First-principles data

PBE gives BiNaF2Br2 (P4mm) (+2% biaxial strain in the (001) plane, other dimensions held) an average distance from each atom to its closest neighbor of 2.684 Å, a min. Na–1NN distance of 2.543 Å and a largest Na–ligand distance in the first coordination shell of 2.543 Å.
PBE+D3(BJ) predicts that rhombohedral As$_{4}$S$_{3}$Te$_{3}$ (R3m, rhombohedral) (remark: without LO-TO splitting) has a highest optical phonon frequency at Γ of 276 1/cm.
PBE gives cubic RuPb$_{2}$TaO$_{6}$ (Fm$\bar{3}$m, cubic) (ε$_{biax}$ = -2% in the (111) plane) a density of states within about 0.2 eV of the Fermi energy of 0.329 states/eV per atom, a spin polarisation of the electronic states near the Fermi level of -80.41 %, a maximum local spin moment of 0.757 Bohr magnetons, a strain energy E$_{s}$ of 7.175 meV per atom and a mean in-plane normal stress in the tension-positive convention of -4.348 GPa.
PBE gives tetragonal CaPd$_{2}$Ge$_{2}$ (I4/mmm, tetragonal) (lattice fixed to that of CaCo$_{2}$Ge$_{2}$) an average distance from each atom to its closest neighbor of 2.515 Å and an average of the 4 shortest interatomic distances from the Pd site of 2.440 Å.
LDA gives trigonal Pb$_{2}$STe (P3m1, trigonal) (remark: without LO-TO splitting) a highest optical phonon frequency at Γ of 191 1/cm.
LDA gives orthorhombic Ge$_{4}$SSe$_{3}$ (Pmc2$_{1}$, orthorhombic) a calculated lowest direct bandgap of 0.894 eV.
r²SCAN predicts that Sn4GePb7 (Cm) has an average of the 4 shortest interatomic distances from the Pb site of 2.937 Å.
PBE gives orthorhombic FeIr$_{2}$In$_{7}$ (Fmm2, orthorhombic) a calculated band gap on the k-point mesh, which may exceed the true gap (0 if below 0.1 eV) of 0.00 eV.
Experiment gives HfO2 (orthorhombic ferroelectric, Pca21) a static permittivity of 30 (approximate value, polycrystalline film). PBEsol gives polar orthorhombic hafnia (Pca2$_{1}$, orthorhombic) (ε$_{biax}$ = +2% in the (001) plane) a total (electronic + ionic) dielectric constant of 23.8.
PET-OMat-S+D3(BJ) (machine-learned potential) predicts that trigonal W$_{3}$MoS$_{2}$Se$_{6}$ (P3m1, trigonal) (ε_[11$\bar{2}$0] = +2.4%, uniaxial) has an atomic volume of 19.6 A^3/atom.
PBEsol+D3 gives cubic K$_{6}$NI$_{3}$ (Fm$\bar{3}$m, cubic) (remark: doubtful: so small a gap may close between the k-points) a calculated bandgap energy of 0.02 eV.
PBEsol gives trigonal CaMg$_{2}$Bi$_{2}$ (P$\bar{3}$m1, trigonal) a calculated lowest direct bandgap of 0.513 eV.
In the lab, unstrained CsI (cubic, Pm-3m) shows a density of 4.51 g/cm³ (298 K). In the lab, unstrained CsI (β, rock-salt, Fm-3m) shows a = 7.66 Å. PBEsol gives B1 cesium iodide (ε$_{biax}$ = +1% in the (111) plane) a cell parameter a of 7.649 Å, a density of 3.858 g/cm³, an average distance from each atom to its closest neighbor of 3.824 Å, a min. Cs–1NN distance of 3.824 Å, a largest Cs–ligand distance in the first coordination shell of 3.824 Å and a strain component in the direction normal to (111) of -1.367 %.
PET-MAD-S 1.6 (machine-learned potential) predicts that monoclinic GeSi$_{2}$ (Cm, monoclinic) (ε_[100] = -1%, uniaxial) has a strain energy E$_{s}$ of 0.923 meV per atom and a uniaxial normal stress (compression negative) of -1.381 GPa.
When Co (Fm-3m) is measured, the volume is 11.13 Å³/atom (diffraction). r²SCAN predicts that fcc cobalt has an atomic volume of 10.8 A^3/atom.
PET-OMAD-S (machine-learned potential) gives trigonal ScGaN$_{2}$ (P3m1, trigonal) a formation energy from the elements of -1.14 eV/atom.
PBE gives KCuHgI4 (P222) a density of 4.006 g/cm³, an average distance from each atom to its closest neighbor of 2.799 Å, a cell parameter a of 6.371 Å, a unit-cell edge length b of 6.416 Å, a lattice parameter c of 8.224 Å and an average of the 4 shortest interatomic distances from the K site of 3.455 Å.
MS2 predicts that CuBiNF (P3m1) has a formation energy from the elements of -0.06 eV/atom.
PBEsol predicts that tetragonal TaGa$_{3}$ (I4/mmm, tetragonal) has a lowest ω$_{opt}$(Γ) (< 0 if imaginary) of 98.17 1/cm.
In experiments on ScF3 (Pm-3m), the refractive index is 1.401 (at 589 nm, only one index listed). PBE predicts that rhombohedral scandium fluoride (R$\bar{3}$c, rhombohedral) has a lowest ω$_{opt}$(Γ) (< 0 if imaginary) of 22.27 1/cm, an average electronic part of the relative permittivity of 2.231, a static refractive index n(0) averaged over directions of 1.494 and a birefringence (n$_{e}$ − n$_{o}$) of 0.000.
r2SCAN0 predicts that GeSi3O8 (P2/m) has a calculated lowest direct bandgap of 6.851 eV.
Experiment gives LiPt (P-6m2) a volume of 13.62 Å³/atom (diffraction). r²SCAN gives LiPt (P-6m2) an atomic volume of 13.8 A^3/atom.
r²SCAN gives orthorhombic CoNi$_{3}$Si$_{8}$ (Cmmm, orthorhombic) an atomic volume of 12.8 A^3/atom.
RPBE gives NiAs-type nickel(II) sulfide (ε$_{biax}$ = +2% in the (0001) plane) a density of states within about 0.2 eV of the Fermi energy of 0.755 states/eV per atom, a Fermi velocity averaged over the Fermi surface of 3.345 10⁵ m/s, a strain energy E$_{s}$ of 8.195 meV per atom and a mean in-plane normal stress in the tension-positive convention of 4.266 GPa.